First-principles data

We ran PBEsol on a (100)-oriented surface of AgHg2BSe4 in I-4 (d_slab = 11.5 Å) and found that its ionisation energy is 5.42 eV.
When Zn5SSe2Te2 in Cm is calculated with optB88-vdW (remark: doubtful), the mh* (harmonic average over directions) is 0.439 m_e.
We ran SevenNet-l3i5 (machine-learned potential) on AcLaTl2Te2Se2 in P2/m and found that its GH is 12.33 GPa, its Young's modulus (Voigt–Reuss–Hill average) is 31.99 GPa, its highest zone-center phonon frequency of the computed cell is 116.5 1/cm, its energy of mixing ΔE_mix (reference states: AcLaTl2Se4 and AcLaTl2Te4, both in space group P2/m) is 19.74 meV per atom, its νH is 0.298 and its polycrystalline longitudinal sound velocity is 2.557 km s⁻¹.
When S substituting for O in Ca2BiSbO6 in R-3 (2.38% S) is calculated with PBEsol, the length of lattice vector a is 5.870 Å, the lattice parameter c is 14.18 Å, the average distance from the dopant site to its nearest neighbor is 2.438 Å and the volumetric strain based on volume per atom is 0.904 %.
We ran PET-OMat-S (machine-learned potential) on the point defect Co_Ni in Ti5Ni4P4 in P-1 (1-in-8 replacement) and found that its ΔE_sub is 0.19 eV.
When Mn4CrSe8 in R-3m is calculated with PBEsol+DMFT, the maximum long-time d-shell magnetic moment in the paramagnetic phase is 4.310 μB and the max. instantaneous d moment is 4.376 μB.
When RuNi4Ga5 in P4/mmm is calculated with r²SCAN, the formation energy from the elements is -0.36 eV/atom.
We ran r²SCAN on M'-LuTaO4 in P2/c and found that its average volume per atom is 12.0 Å³ per atom. Measurements on LuTaO4 (P2/c) find a volume of 11.92 Å³/atom (diffraction).
When a sheet of SnO2 in P-3m1 (3 layers) is calculated with HSE06@PBE, the ionisation energy is 9.55 eV. When SnO2 (rutile, P42/mnm) is measured, the ionisation energy is 8.5 eV.
We ran r²SCAN on B substituting for Si (next to 3 Ge and 1 Sn) in Si2GeSn in R-3m (1 in 16) and found that its length of lattice vector a is 4.043 Å, its lattice parameter c is 40.08 Å, its average distance from the dopant site to its 4 nearest neighbors is 2.253 Å and its volumetric strain based on volume per atom is -2.632 %.
We ran r²SCAN on L10 NiFe and found that its length of lattice vector a is 2.511 Å and its lattice parameter c is 3.537 Å. Experiment gives it a = 2.533, c = 3.582 Å (diffraction).
When the (010) surface of LaYCo2 in Amm2 (8.0 Å film) is calculated with r²SCAN, the average nearest-neighbor distance is 2.428 Å, the distance between the top and bottom atomic planes of the slab is 6.394 Å and the minimum nearest-neighbour distance is 2.226 Å.
We ran r²SCAN on SrFeN2 in Cmce and found that its length of lattice vector a is 5.519 Å, its b is 10.97 Å, its lattice parameter c is 7.355 Å, its ρ_calc is 5.114 g/cm³, its average nearest-neighbor distance is 1.953 Å and its average bond length from Fe to its 4 closest atoms is 1.788 Å.
When Ti3Pt2NiGe3 in Imm2 is calculated with PBEsol, the computed Eg (direct) is 0.893 eV.
When the (110) surface of AgSn in I4/m (15.0 Å film) is calculated with mTASK, the electron work function is 3.91 eV.
When In3Al4P2As5 in Cm is calculated with HSE06, the K0 is 71 GPa.
We ran LDA on Sc2ZnAl3 in R-3m and found that its average volume per atom is 16.8 Å³ per atom.
We ran HSE06 on Ga substituting for Zn (next to 6 Pd and 8 Zn) in Pd2Zn3 in R-3m (1 in 21) and found that its ΔE_sub is -0.32 eV.
We ran HSE06 on the point defect O_S in Ti7As2S2 in Imm2 (1-in-6 replacement) and found that its ΔE_sub is 0.08 eV.
When O substituting for N (next to 3 In and 1 Sc) in Sc2In3AlN6 in P31m (16.7% O) is calculated with MN15-L, the reflectivity R(λ = 589 nm) is 11.00 %, the refractive index at a wavelength of 589 nm is 1.949, the Im(ñ) at 589 nm is 0.251, the refractive index at a wavelength of 193 nm is 2.247 and the Im(ñ) at 193 nm is 1.690.
We ran PBEsol+DMFT on a (110)-oriented surface of Fe3Pd5 in P4/mmm (d_slab = 5.7 Å) and found that its maximum long-time d-shell magnetic moment in the paramagnetic phase is 2.992 μB and its max. instantaneous d moment is 3.092 μB.
When H substituting for O in rutile GeO2 in P42/mnm (1 in 16) is calculated with HSE06, the ΔE_sub is 5.60 eV.
When the (101) surface of LaNi4Ge2 in I4/mcm (13.1 Å film) is calculated with optPBE-vdW, the electron work function is 3.79 eV.
When the point defect P_Se in a sheet of SnSe2 (stannic selenide) (1-in-24 replacement) is calculated with r²SCAN, the ΔE_sub is 2.23 eV.
When MgMnGe in P4/nmm is calculated with LDA, the total magnetic moment per atom is 0.57 μB/atom.
We ran HSE06 on Ta3W2Mo in P3m1 (remark: doubtful: it includes the strain energy of another functional's geometry) and found that its formation energy from the elements is -0.07 eV/atom.
We ran PBEsol on the point defect Zn_Mg in Sr2MgIr4Ge3 in P-4m2 (1-in-4 replacement) and found that its electronic density of states near the Fermi level (within about 0.4 eV) is 0.380 states/eV per atom.
When a (001)-oriented surface of ScTi5Co6 in Immm (d_slab = 12.6 Å) is calculated with r²SCAN (remark: doubtful), the average nearest-neighbor distance is 2.528 Å, the distance between the top and bottom atomic planes of the slab is 10.74 Å and the minimum nearest-neighbour distance is 2.433 Å.
When Ba2SmCu3O6 in P4/mmm is calculated with PBEsol (remark: doubtful: a reported test of magnetic order or of stability may not show what is said of it), the total magnetic moment per atom is 0.39 μB/atom.
We ran r²SCAN on a (100)-oriented surface of HfVGe in P4/nmm (d_slab = 3.7 Å) and found that its average nearest-neighbor distance is 2.561 Å, its distance between the top and bottom atomic planes of the slab is 2.150 Å and its minimum nearest-neighbour distance is 2.465 Å.
When Ba2MgAgAl4 in C2/m is calculated with HSE06, the electronic density of states near the Fermi level (within about 0.4 eV) is 0.528 states/eV per atom, the GH is 22.98 GPa, the Young's modulus (Voigt–Reuss–Hill average) is 57.43 GPa, the highest zone-center phonon frequency of the computed cell is 308.7 1/cm, the energy of mixing ΔE_mix (reference states: BaAgAl2 and BaMgAl2, both in space group R-3m) is -2.068 meV per atom and the νH is 0.250.
We ran PBEsol on IrNi3CuAl5 in P4mm and found that its single-crystal elastic constant C33 is 221.2 GPa, its single-crystal elastic constant C44 is 123.2 GPa, its νH is 0.291, its polycrystalline longitudinal sound velocity is 6.166 km s⁻¹, its shear sound speed (polycrystalline) is 3.350 km s⁻¹ and its Debye characteristic temperature from elastic data is 482.0 K.